Calculated properties

r2SCAN-L gives tetragonal HfSn2SiO8 (space group I-4m2) a calculated maximum gap around the Fermi energy of 2.748 eV and a calculated HOMO-LUMO gap of 2.748 eV.

PBEsol gives the rhombohedral Pd(0001) surface (space group R-3m) (film thickness 4.5 Å) a calculated band gap of 0.00 eV. In experiments on bulk Pd (Fm-3m), the band gap is 0 eV (a metal, no gap).

optB88-vdW gives a Lu atom occupying a Pt lattice site in tetragonal platinum sulfide PtS (space group P4_2/mmc) (1/16 substitution) (remark: doubtful: it includes the strain energy of another functional's geometry) an energy of substitution of -2.78 eV.

SOGGA gives a neutral Co-on-Si antisite (next to 7 Co and 3 Ni) in Co3NiSi2 (space group Pmn21) (24-atom cell, from the pure elements) (remark: doubtful: it includes the strain energy of another functional's geometry) a ΔEf of 2.47 eV.

PBEsol predicts that a Pt atom occupying an Ag lattice site in cubic Mg-Ir-Ag-In compound MgIrAgIn (space group F-43m) (1/8 substitution) (remark: doubtful) has an energy of substitution of -0.97 eV.

AM05 gives Pt substituting for Ir in SrIr2Ge2 (space group I4/mmm) (1 in 10) (remark: doubtful: it includes the strain energy of another functional's geometry) an energy of substitution of -0.23 eV.

PBEsol predicts that the orthorhombic magnesium zinc oxide MgZnO2(100) surface (space group Pmma) (film thickness 19.1 Å) has a calculated minimum direct band gap of 2.471 eV. Experiment gives MgZnO2 (alloy, P63mc) a band gap of 4.5 eV (film).

PET-OMAD-S (machine-learned potential) predicts that the hexagonal Ti3Nb3Ge2Si(10-10) surface (space group P-62m) (film thickness 17.7 Å) has an E_surf of 2.26 J/m2.